trigonal AgInSn (P3m1) | PET-OMat-S (machine-learned potential) | volume per atom 24.1 Å³/atom
MnNiCl4 (Cmmm), +2.25% shear strain between [001] and [010] | PW91 (remark: doubtful: the gap is so narrow that the bands may be crossed or inverted) | theoretical energy band gap 0.13 eV
tetragonal RuO2 (P42/mnm) | DFT (PBE) | unit-cell parameter a 4.523 Å | c 3.119 Å | ρ 6.925 g/cm^3 | average nearest-neighbor distance ⟨d_NN⟩ 1.955 Å [experiment: a = 4.51, c = 3.11 Å (tetragonal), density = 6.97 g/cm³ (tetragonal, relative density)]
rhombohedral ZrTiN2 (R-3m), (0001) biaxial strain, ε = +1% | CHGNet 0.3.0 (machine-learned potential) | volume per atom 11.0 Å³/atom
vacancy-ordered double perovskite Rb2MoCl6 | r2SCAN meta-GGA (remark: without LO-TO splitting) | highest Γ-point phonon frequency 331 cm-1
B1 NaF, +2% (111) biaxial strain, out-of-plane dimension fixed | PBE0@PBE | theoretical minimum vertical band gap 8.781 eV [experiment: unstrained NaF (Fm-3m): band gap = 11.5 eV (approximate value)]
orthorhombic Zr2RhGa (Pmmm) | PET-OMat-S (machine-learned potential) (remark: doubtful: it relaxed to a cell whose proportions differ from the given one's by over 8%) | lowest zone-centre optic mode frequency (negative when imaginary) 108.2 cm-1
matlockite-type SrFCl (P4/nmm), +2.4% (001) biaxial strain, out-of-plane dimension fixed | DFT (PBEsol) | static dielectric constant ε_0 10.4 [experiment: unstrained SrFCl (P4/nmm): static permittivity = 8.2 (in the basal plane)]
Ti2MoWCN (Imm2) | DFT (PBE) | d_max from C to its first coordination shell 2.139 Å
rhombohedral LiAuF6 (R-3) | SevenNet-0 (machine-learned potential) (remark: without LO-TO splitting) | highest Γ-point phonon frequency 572 cm-1
hexagonal MoSeTe (P-6m2), (0001) biaxial strain, ε = -1% | rev-vdW-DF2 | strain energy 2.749 meV per atom | ⟨σ_∥⟩ (tension positive) -1.861 GPa
TaWS4, sheet, +1.5% biaxial strain in its plane | DFT-LDA | density of states within about 0.2 eV of the Fermi energy 0.388 states/eV per atom | strain energy 7.402 meV per atom | mean in-plane stress (σ_xx + σ_yy)/2 (negative in compression) 2.523 N/m
monoclinic GeSi5N8 (Pm), (001) biaxial strain, ε = +2% | GFN1-xTB (tight binding) | strain energy 9.023 meV per atom | ⟨σ_∥⟩ (tension positive) 6.167 GPa
trigonal CdHg2S3 (P3m1) | HSE06 hybrid DFT | theoretical minimum vertical band gap 0.901 eV
orthorhombic HfO2 (Pca21), uniaxially strained by +0.8% along [010] | rev-vdW-DF2 | volume per atom 11.0 Å³/atom [experiment: unstrained HfO2 (P21/c): volume = 11.53 Å³/atom (diffraction)]
cubic NbWMo2 (Fm-3m) | DFT (PBEsol) | Debye characteristic temperature from elastic data 415.9 K